formula; space group; case; method; result; measured
Pt2RhAuZn2; No. 139; -; r2SCAN+SOC; cell volume per atom 15 Å³ per atom; -
rhombohedral ZnIn2S4; R3m; +1.5% biaxial strain in the (0001) plane, other dimensions held; optB88-vdW+U; calculated smallest valence-to-conduction band gap at the same k-point 0.255 eV; unstrained ZnIn2S4 (R3m): band gap 2.99 eV (single crystal, 91 K, optical absorption)
K6O2S; No. 162; pressure: 3 GPa; r²SCAN; cell volume per atom 27 Å³ per atom; -
Sr2GeSiN4; No. 82; -; HSE06; calculated smallest valence-to-conduction band gap at the same k-point 4.807 eV; -
1T-titanium(IV) telluride; -; sheared by +4.5% between the [1-100] and [0001] axes; GW (G0W0 from PBEsol); calculated bandgap energy 0.0 eV; unstrained TiTe2 (P-3m1): band gap 0 eV (metallic, no gap)
V3B4; No. 71; ε_[100] = -1%, uniaxial; r²SCAN; cell volume per atom 8 Å³ per atom; unstrained V3B4 (Immm): volume 8.52 Å³/atom (diffraction)
antifluorite dimagnesium silicide; -; ε_[001] = -1.2%, uniaxial; LDA; lowest ω_opt(Γ) (< 0 if imaginary) 272.9 cm⁻¹; -
niobium monoselenide; No. 187; -; HSE06; cell volume per atom 17 Å³ per atom; -
HfSnO4; No. 65; (100) biaxial strain, ε = -0.75%; r²SCAN; calculated smallest valence-to-conduction band gap at the same k-point 3.131 eV; -
MgBiAsO4; Cm; -; MACE-MPA-0 (machine-learned potential); cell volume per atom 15 Å³ per atom; -
KNa2P; Pmmn; +1.5% biaxial strain in the (001) plane, other dimensions held; PET-OMAD-S (machine-learned potential); "total energy per atom referenced to zero strain 1.699 meV atom⁻¹; average in-plane normal stress (+ tensile, − compressive) 0.623 GPa"; -
CaGa2Sb2O7; No. 155; -; r²SCAN; formation energy -2.0 eV atom⁻¹; -